According to r2SCAN+rVV10, SiGe in Cm has a computed VBM–CBM gap of 0.64 eV. Measurements on Si0.5Ge0.5 (alloy, amorphous) find an optical gap of 1.45 eV (film, hydrogenated a-Si,Ge:H, about 50 at.% Ge, glow discharge, Tauc plot).
At the DFT-PBE level, titanium nickel silicide (TiNiSi2) in P4/mmm (-1% biaxial strain in the (001) plane) shows a volume of 12.7 Å3/atom.
According to PET-MAD-S 1.6 (machine-learned potential), ZrPtGe in P-43m has a G_H of 29.72 GPa, a Hill Young's modulus E_H of 81.47 GPa, a maximum zone-centre phonon frequency ω_max of the modelled cell of 263.5 1/cm and a relative energy E_rel (reference: F-43m ordering) of 403.4 meV/atom.
At the PBE0@PBE level, a two-dimensional structure of MoSSe shows a computed VBM–CBM gap of 2.94 eV.
At the DFT-PBE level, δ-WN in P-6m2 shows a mass per unit volume of 15.87 g/cm^3, an average distance from each atom to its closest neighbor of 2.203 angstrom, a lattice constant a of 2.867 angstrom, a c of 2.908 angstrom and an average W-site bond length (6 nearest neighbors) of 2.203 angstrom. In experiments on WN (P-6m2), the density is 15940 kg/m³ (hexagonal) and a = 2.893, c = 2.826 Å (delta, hexagonal).
According to hybrid DFT (HSE06), barium iron titanium oxide (BaFe2TiO6) in R3 (on the lattice of BaFe2HfO6) has a magnetization M of 0.00 μB per atom.
According to GW (G0W0 from PBE), sodium bismuth sulfide in R-3m (at 4.5 GPa) has a computed VBM–CBM gap of 2.13 eV. In the lab, NaBiS2 (alloy, Fm-3m) shows a band gap of 1.4 eV (nanostructure, optical absorption).
According to DFT-PBEsol, Ga3Al2N3Sb2 in R3m has a computed VBM–CBM gap of 0.00 eV.
According to PBE+D3(BJ), Al4Se3S in P3m1 has a ΔH_f of -0.71 eV per atom.
According to DFT (r2SCAN), Sn in P63/mmc (remark: without LO-TO splitting) has a highest Γ-point phonon frequency of 192 1/cm. Measurements on Sn (β-Sn, I41/amd) find a highest zone-centre phonon of 126.6 cm⁻¹ (Γ5 mode, zero-pressure value of fit to pressure data, Raman spectroscopy).
At the revTPSS level, strontium tungsten oxide (Sr2WO5) in Pnma (remark: doubtful: it includes the strain energy of another functional's geometry) shows a ΔH_f of -2.68 eV per atom.
According to DFT-PBE, hafnium titanate in P-4m2 (at 5 GPa) has a computed minimum direct band gap of 2.416 eV.
According to DFT-PBEsol, HgMg2SeTe2 in Imm2 has a volume of 31.5 Å3/atom.
At the DFT-PBE level, lithium tantalum niobium oxide (Li2TaNbO6) in R-3 (+1.6% uniaxial strain along [1-100]) (remark: doubtful) shows an electron effective mass of 0.62 m_e.
According to DFT-PBEsol, intermetallic MnNi2Cu in Cmmm (remark: not the ground state; doubtful) has a magnetization M of 0.81 μB per atom.
According to DFT (r2SCAN), strontium calcium titanium oxide (SrCaTi2O6) in P4mm (on the lattice of SrPbTi2O6) (remark: doubtful) has an electron effective mass of 0.66 m_e.